r2SCAN+rVV10 shifted to the HSE06 gap run on 3R-WS2 (R3m) finished: refractive index at 589 nm (across c) = 4.24, refractive index at 589 nm (along c) = 2.98 [expt.: WS2 (P63/mmc): refractive index = 3.75 (at 1550 nm, in the basal plane, spectroscopic ellipsometry); WS2 (layered, uniaxial, P63/mmc): refractive index = 2.44 (at 1550 nm, along c, spectroscopic ellipsometry)]
r2SCAN+U+rVV10 shifted to the HSE06 gap run on MnSO3·3H2O (P212121, orthorhombic) finished: refractive index at 589 nm (along a) = 1.66, refractive index at 589 nm (along b) = 1.61, refractive index at 589 nm (along c) = 1.64 [expt.: MnSO3(H2O)3 (gravegliaite, Pnma): refractive index = 1.596 (single crystal, at 589 nm, middle principal value), refractive index = 1.59 (single crystal, at 589 nm, least principal value)]
r2SCAN+U+rVV10 shifted to the HSE06 gap run on Cl6KSnV (P312, trigonal) finished: refractive index at 589 nm (across c) = 1.20, refractive index at 589 nm (along c) = 1.85
r2SCAN shifted to the HSE06 gap run on HoO6OsSr2 (C2/m, monoclinic) finished: refractive index at 589 nm (at 19° from a) = 2.24, refractive index at 589 nm (at 46° from c) = 2.25, refractive index at 589 nm (at 37° from b) = 2.33
r2SCAN shifted to the HSE06 gap run on K2O5S2 (P21/m, monoclinic) finished: refractive index at 589 nm (nearly perpendicular to the ab plane) = 1.57, refractive index at 589 nm (along b) = 1.64, refractive index at 589 nm (at 5° from a) = 1.75
r2SCAN+U shifted to the HSE06 gap run on GaV2O6 (P42nm) finished: refractive index at 589 nm (across c) = 2.97, refractive index at 589 nm (along c) = 2.87
r2SCAN shifted to the HSE06 gap run on F5In3O2 (Pnma, orthorhombic) finished: refractive index at 589 nm (along a) = 1.81, refractive index at 589 nm (along b) = 1.78, refractive index at 589 nm (along c) = 1.76
r2SCAN shifted to the HSE06 gap run on BO8Si3Tl (P-1, triclinic) finished: refractive index at 589 nm (at 30° from c) = 1.69, refractive index at 589 nm (at 46° from b) = 1.70, refractive index at 589 nm (at 37° from a) = 1.71
r2SCAN shifted to the HSE06 gap run on Ba3SrSi8O8N8 (P1) finished: refractive index at 589 nm (at 6° from c) = 1.82, refractive index at 589 nm (nearly perpendicular to the ac plane) = 1.85, refractive index at 589 nm (nearly perpendicular to the bc plane) = 1.86
r2SCAN shifted to the HSE06 gap run on C2CuO6Pb (P-1, triclinic) finished: refractive index at 589 nm (at 42° from c) = 1.74, refractive index at 589 nm (at 23° from b) = 1.97, refractive index at 589 nm (nearly perpendicular to the bc plane) = 2.03
r2SCAN shifted to the HSE06 gap run on O8PbRe2 (P31m, trigonal) finished: refractive index at 589 nm (across c) = 2.14, refractive index at 589 nm (along c) = 2.09
r2SCAN+rVV10 shifted to the HSE06 gap run on KCuIrBr6 (C2) finished: refractive index at 589 nm (along b) = 1.91, refractive index at 589 nm (at 33° from c) = 1.96, refractive index at 589 nm (at 36° from a) = 2.15
r2SCAN shifted to the HSE06 gap run on wurtz-stannite Ag2S4SiZn finished: refractive index at 589 nm (along a) = 2.43, refractive index at 589 nm (along b) = 2.51, refractive index at 589 nm (along c) = 2.52
r2SCAN+U shifted to the HSE06 gap run on CaFe3O13P3 (P21/m, monoclinic) finished: refractive index at 589 nm (at 22° from c) = 1.84, refractive index at 589 nm (along b) = 1.89, refractive index at 589 nm (at 32° from a) = 1.89
r2SCAN+U shifted to the HSE06 gap run on O7P2V (P21/c, monoclinic) finished: refractive index at 589 nm (at 34° from c) = 1.83, refractive index at 589 nm (along b) = 1.90, refractive index at 589 nm (at 55° from a) = 1.96
r2SCAN shifted to the HSE06 gap with spin–orbit coupling run on AuBi5Ca8 (I-4, tetragonal) finished: refractive index at 589 nm (across c) = 3.80, refractive index at 589 nm (along c) = 3.58
r2SCAN+rVV10 shifted to the HSE06 gap run on Cl2O3Rb8 (C2/m, monoclinic) finished: refractive index at 589 nm (at 50° from a) = 1.75, refractive index at 589 nm (at 31° from c) = 1.81, refractive index at 589 nm (along b) = 1.83
r2SCAN+U+rVV10 shifted to the HSE06 gap run on Br6FePd (C2/m, monoclinic) finished: refractive index at 589 nm (at 34° from a) = 3.90, refractive index at 589 nm (at 54° from c) = 3.18, refractive index at 589 nm (along b) = 3.64
r2SCAN+rVV10 shifted to the HSE06 gap run on C5H6ClNO5 (P-1, triclinic) finished: refractive index at 589 nm (at 52° from a) = 1.54, refractive index at 589 nm (at 44° from c) = 1.82, refractive index at 589 nm (at 46° from c) = 1.91
r2SCAN+rVV10 shifted to the HSE06 gap run on Cl2INaSn (P21/m, monoclinic) finished: refractive index at 589 nm (at 43° from c) = 2.05, refractive index at 589 nm (at 32° from a) = 2.26, refractive index at 589 nm (along b) = 2.27
r2SCAN shifted to the HSE06 gap run on LiO5PTi (Pnma, orthorhombic) finished: refractive index at 589 nm (along a) = 2.00, refractive index at 589 nm (along b) = 1.81, refractive index at 589 nm (along c) = 1.84
r2SCAN+rVV10 shifted to the HSE06 gap run on C12H8O14Sr2 (P-1, triclinic) finished: refractive index at 589 nm (at 14° from a) = 1.59, refractive index at 589 nm (at 29° from b) = 1.77, refractive index at 589 nm (at 47° from c) = 1.82
r2SCAN+U+rVV10 shifted to the HSE06 gap run on BaCu2MnCl8 (C2/m) finished: refractive index at 589 nm (at 35° from a) = 1.28, refractive index at 589 nm (along b) = 1.56, refractive index at 589 nm (at 33° from c) = 1.89
r2SCAN+rVV10 shifted to the HSE06 gap run on Br2CaClRb (P4/mbm, tetragonal) finished: refractive index at 589 nm (across c) = 1.71, refractive index at 589 nm (along c) = 1.70